DFT results

monoclinic ordered Sn0.25Si0.75O2 [C2, No. 5] by DFT (PBE) → orientationally averaged effective hole mass (harmonic average) 3.458 m₀
trigonal ordered Cd0.5Hg0.5S [P3m1, No. 156], uniaxial strain ∥ [0001]: +1% by Stillinger-Weber (force field) → cell volume per atom 25.1 Å^3/atom
monoclinic ordered Ta0.25Nb0.75N [C2, No. 5] by MACE-MPA-0 (machine-learned potential) → lowest zone-center optical phonon frequency (negative if imaginary) 134.9 cm-1
VW4Ge3Si7 [Cm] by PET-OMat-S (machine-learned potential) (remark: without LO-TO splitting) → highest-frequency Γ mode without LO–TO splitting 398 cm-1
L12 PdCu3 [Pm-3m, No. 221] by r2SCAN meta-GGA (remark: doubtful) → average electron speed at the Fermi level 6.784 10⁵ m/s
monoclinic CdGeFe2O5 [P2_1/m, No. 11] by r2SCAN meta-GGA → highest spin moment of any atom 3.680 μB
PbMgSeTe [R3m] by MACE-MPA-0 (machine-learned potential) → elastic modulus C44 26.63 GPa, νH 0.284, polycrystalline longitudinal sound velocity 3.309 km/s, transverse sound velocity vt of the polycrystalline aggregate 1.818 km/s, Debye temperature ΘD from the average sound velocity 198.1 K
trigonal ordered Mg0.125Zn0.875S [P3m1, No. 156], biaxially strained by +2% in the (0001) plane by HSE06@PBE → calculated minimum direct energy gap 3.139 eV
SiO2 [P3121], +3.6% biaxial strain in the (0001) plane, other dimensions held by DFT (PBEsol) → total energy per atom referenced to zero strain 7.386 meV/atom, half-trace of the in-plane stress tensor (compression negative) 2.378 GPa
rhombohedral ordered In0.25Ga0.5Al0.25Sb [R3m, No. 160], biaxially strained by +1.5% in the (0001) plane by r2SCAN meta-GGA → unit-cell edge length a 4.486 Å, lattice parameter c 43.08 Å, crystal density 5.099 g/cm³, ⟨dNN⟩ 2.689 Å, shortest Al nearest-neighbour distance 2.668 Å, first-shell Al bond distance (max.) 2.720 Å
trigonal silver indium oxide (AgInO2) [P3m1, No. 156] by DFT-LDA → ΔHf -0.86 eV atom⁻¹
tetragonal SrPd2As2 [I4/mmm, No. 139], P = 2 GPa by DFT-LDA → cell volume per atom 18.6 Å^3/atom
trigonal GeTiO4 [P-3m1, No. 164], uniaxial strain ∥ [11-20]: +2.25% by DFT (PBEsol) → total energy per atom referenced to zero strain 2.295 meV/atom, uniaxial normal stress (compression negative) 1.488 GPa
Ag2FeNi3O8 [R-3m] by DFT-LDA → crystal density 6.803 g/cm³, ⟨dNN⟩ 1.920 Å, unit-cell edge length a 5.930 Å, lattice parameter c 13.84 Å, ⟨dNN⟩ (Ag site, 4-fold coordination) 2.097 Å
Al3TeSeS, 2D form by DFT (PBEsol) → calculated minimum direct energy gap 1.731 eV
tetragonal ordered Ge0.2Si0.8C [I-4m2, No. 119] by DFT-LDA → calculated minimum direct energy gap 1.548 eV
thiogallate-type cadmium thioaluminate by rSCAN → calculated minimum direct energy gap 3.553 eV; vs experiment: band gap 3.82 eV (single crystal, 295 K, transmittance and reflectance)
rhombohedral LaScAl2O6 [R32, No. 155] by MACE-MPA-0 (machine-learned potential) (remark: without LO-TO splitting) → highest-frequency Γ mode without LO–TO splitting 737 cm-1
orthorhombic Dy2MnP2 [Cmcm, No. 63] by DFT (PBE) → unit-cell edge length a 4.053 Å, b lattice parameter 7.031 Å, lattice parameter c 13.89 Å
trigonal In4Ga2PSb5 [P3m1, No. 156] by DFT (PBEsol) → crystal density 5.534 g/cm³, ⟨dNN⟩ 2.663 Å, unit-cell edge length a 4.424 Å, lattice parameter c 21.93 Å, ⟨dNN⟩ (P site, 4-fold coordination) 2.588 Å
rhombohedral La4Zr3O12 [R-3, No. 148], biaxially strained by +1.6% in the (10-10) plane by DFT (PBE) (remark: doubtful) → orientationally averaged effective hole mass (harmonic average) 1.231 m₀
alpha-MnTe [P63/mmc], -4.5% uniaxial strain along [0001], other dimensions held by DFT (PBE) (remark: doubtful) → DOS near EF (about ±0.2 eV) 0.283 states/eV per atom
rhombohedral ordered LiTa0.5Nb0.5O3 [R3, No. 146] by DFT (PBE) → cell volume per atom 10.9 Å^3/atom
monoclinic Mg4CdZnO6 [P2/m, No. 10] by DFT-LDA → calculated Eg 2.63 eV